{"formula": "KCuH3", "sg": "I4/mcm, no. 140", "case": "-1.2% uniaxial strain parallel to [110]", "xc": "PBEsol", "theoretical band gap [eV]": 0.00}
{"formula": "MnAl6", "sg": "Cmcm, no. 63", "case": "under biaxial strain of +2.25% in the (001) plane", "xc": "PBE", "a-axis lattice constant [angstrom]": 7.695, "length of lattice vector b [angstrom]": 6.599, "c-axis length [angstrom]": 8.708, "mass density [g cm⁻³]": 3.257, "average nearest-neighbor distance [angstrom]": 2.522, "minimum first-shell distance around Al [angstrom]": 2.452, "experimental value": "MnAl6 (Cmcm): a = 7.552, b = 6.498, c = 8.87 Å (on the paper's own axes); unstrained MnAl6 (Cmcm): density 3.307 g/cm³ (X-ray)"}